Calculated properties

| Crystal | Symmetry | System | experimental value | Functional | Remark | Result |
|---|---|---|---|---|---|---|
| Ga$_{8}$Te$_{3}$Se$_{5}$ | Cm, No. 8 | - | - | r2SCAN+D3(BJ) | - | cell volume per atom 27 Å³/atom |
| CuCrS2 | R3m | - | ordered moment = 2.37 μB (for Cr, by neutron diffraction) | SCAN | - | largest local magnetic moment (spin contribution) 2.925 Bohr magnetons |
| IrSn | P-3m1 | Fe substituting for Sn, 1 in 18 | - | PBEsol | doubtful | M$_{tot}$ per cell 4.053 Bohr magnetons |
| Sc$_{2}$Pt$_{3}$Sn | P$\bar{3}$m1, No. 164 | - | - | SevenNet-l3i5 (machine-learned potential) | without LO-TO splitting | highest optical phonon frequency at Γ 206 cm-1 |
| Sn$_{2}$GeSi | P$\bar{3}$m1, No. 164 | neutral germanium on the tin site ($\mathrm{Ge_{Sn}}$) (next to 1 Ge and 3 Sn), 32-site supercell, all Δμ = 0 relative to the elemental phases | - | LDA | doubtful: it includes the strain energy of another functional's geometry | defect formation enthalpy ΔH$_{f}$ -0.1 eV |
| TaMo | I4/mmm, No. 139 | (110) slab, 14.4 Å slab | - | PBEsol | - | calculated band gap 0.0 eV |
| In$_{4}$PAs$_{3}$ | Pmn2$_{1}$, No. 31 | neutral arsenic on the phosphorus site ($\mathrm{As_{P}}$), 32-site supercell, all Δμ = 0 relative to the elemental phases | - | HSE06 | doubtful: it includes the strain energy of another functional's geometry | defect formation enthalpy ΔH$_{f}$ -0.1 eV |
| CaTlI3 | - | sheet | - | HSE06 | - | calculated widest band gap in the vicinity of the Fermi level 4.148 eV; calculated HOMO-LUMO gap 4.148 eV |
| InGa$_{2}$N$_{2}$As | Imm2, No. 44 | (010) slab, 3.6 Å slab | - | HSE06 | - | surface energy 0.5 J/m2 |
| MgNi6Ga8 | R-3 | neutral Mg-on-Ga antisite (6-fold site), 30-atom cell | - | SOGGA | - | D(E) averaged from about 0.4 eV below to about 0.4 eV above E$_{F}$ 0.359 states/eV per atom |
| TaW$_{2}$Mo$_{2}$ | R$\bar{3}$m, No. 166 | hafnium on the tungsten site ($\mathrm{Hf_{W}}$), on 1 of 14 sublattice sites | - | r2SCAN | doubtful | substitutional energy 0.2 eV |
| Ti$_{6}$Bi$_{2}$N | P$\bar{3}$m1, No. 164 | - | - | HSE12 | - | D(E) averaged from about 0.4 eV below to about 0.4 eV above E$_{F}$ 0.554 states/eV per atom |
| CaHgBr$_{2}$ | R$\bar{3}$m, No. 166 | (11$\bar{2}$0) slab, 10.4 Å slab | - | HSE12s+SOC | doubtful: the result may owe much to the strain of another method's geometry | calculated band gap 2.7 eV |
| Ti$_{2}$Te$_{3}$ | C2/m, No. 12 | - | - | HSE06 | doubtful: it includes the strain energy of another functional's geometry | ΔE$_{f}$ -0.8 eV per atom |
| In$_{2}$GaAl$_{3}$N$_{6}$ | Pm, No. 6 | tin on the aluminum site ($\mathrm{Sn_{Al}}$) (site 3 of 3), on 1 of 6 sublattice sites | - | PBEsol | - | calculated widest band gap in the vicinity of the Fermi level 0.851 eV; calculated HOMO-LUMO gap 0.000 eV |
| MgCdZn4S2Se4 | P1 | - | - | PBEsol | - | bulk modulus B 63 GPa |